DFT results

ordered Sc0.6In0.4N (space group R-3m) (+1.6% biaxial strain in the (0001) plane, other dimensions held) was studied in DFT (PBEsol) (remark: doubtful: the differences between the cells may be largely numerical noise or rounding), where its hole effective mass (harmonic mean over directions) equals 0.402 m₀. Within DFT (PBE), CuGaOTe (space group R3m) (at 2 GPa) is found to have a density of states N(E) averaged over approximately EF ± 0.2 eV of 0.391 states/eV per atom. ordered Sn0.25Si0.75 (space group P3m1) was studied in PET-OMat-S (machine-learned potential) (remark: without LO-TO splitting), where its highest-frequency Γ mode without LO–TO splitting equals 444 cm⁻¹. In experiments on Ni (Fm-3m), the volume is 10.94 Å³/atom (diffraction). Ni (space group Im-3m) was studied in CHGNet 0.3.0 (machine-learned potential), where its average volume per atom equals 10.8 Å^3/atom. Within DFT (PBE), Ni2Ti2N3F3 (space group R3) (+1% biaxial strain in the (0001) plane) is found to have an average volume per atom of 11.6 Å^3/atom. Within DFT (PBEsol), a two-dimensional (2D) nanosheet of SnBiSbTe4 is found to have an E_vac − E_CBM of 4.32 eV. Within DFT (PBE), CuPt-ordered InGaSb2 (space group R3m) is found to have a softest optical mode frequency at q = 0 (negative if unstable) of 36.96 cm⁻¹. Within DFT (PBEsol), TiCoSi (space group P-62m) (-2% uniaxial strain along [1-100]) is found to have a lattice parameter a of 5.872 Å, a c-axis length of 3.710 Å, a crystallographic density Dx of 5.994 g cm⁻³, an average distance from each atom to its closest neighbor of 2.372 Å, a distance from silicon to the closest atom in its first coordination shell of 2.272 Å and a longest Si bond length in the first coordination shell of 2.594 Å. In experiments on ZrN (Fm-3m) at ambient pressure, the band gap is 0 eV (a metal, no gap). ZrN (space group Fm-3m) (at 10 GPa) was studied in revPBE, where its theoretical band gap Eg equals 0.00 eV. AlInGa2Sb4 (space group Pm) (+0.8% biaxial strain in the (001) plane) was studied in PET-OMAD-S (machine-learned potential), where its average volume per atom equals 30.4 Å^3/atom. Within DFT (PBEsol), MgCd2ZnS4 (space group P3m1) (+1.5% biaxial strain in the (0001) plane) is found to have a strain energy per atom of 2.961 meV per atom and an average of the two in-plane principal stresses (tension taken as positive) of 1.518 GPa. When AgI (P6mm) is measured, the volume is 34.45 Å³/atom (diffraction). tetragonal AgI (space group P4/nmm) was studied in PBE+D3(BJ), where its average volume per atom equals 30.1 Å^3/atom. BaCaTi2O6 (space group P4/mmm) (+1.6% uniaxial strain along [110]) was studied in CHGNet 0.3.0 (machine-learned potential), where its strain energy per atom equals 2.159 meV per atom and its σ (uniaxial, tension positive) equals 3.408 GPa. Mg4HfSiO8 (space group C2/m) (+2% uniaxial strain along [010]) was studied in DFT (PBE), where its average volume per atom equals 11.0 Å^3/atom. ordered GeSe0.5Te0.5 (space group Pmn21) was studied in rev-vdW-DF2 (remark: doubtful: the gap is so narrow that the bands may be inverted), where its electron effective mass equals 0.29 m₀. Within LDA+SOC, HfSiTe (space group P4/nmm) is found to have a theoretical band gap Eg of 0.00 eV.